Computed values

1. tetragonal Au3Cu (space group I4/mmm, #139): hybrid DFT (HSE06) bulk modulus 142 GPa
2. tetragonal Zr3Mn2Pd (space group P4/mmm, #123): DFT-PBEsol energy of formation -0.30 eV/atom
3. monoclinic Se2S (space group C2, #5): HSE06+D3 (remark: doubtful: it relaxed to a cell whose proportions differ from the given one's by over 8%) bulk modulus 11 GPa
4. Pd2Si (space group P63/mmc): DFT (r2SCAN) volume 14.2 Å³/atom; vs experiment: Pd2Si (P-62m): volume = 13.94 Å³/atom (diffraction)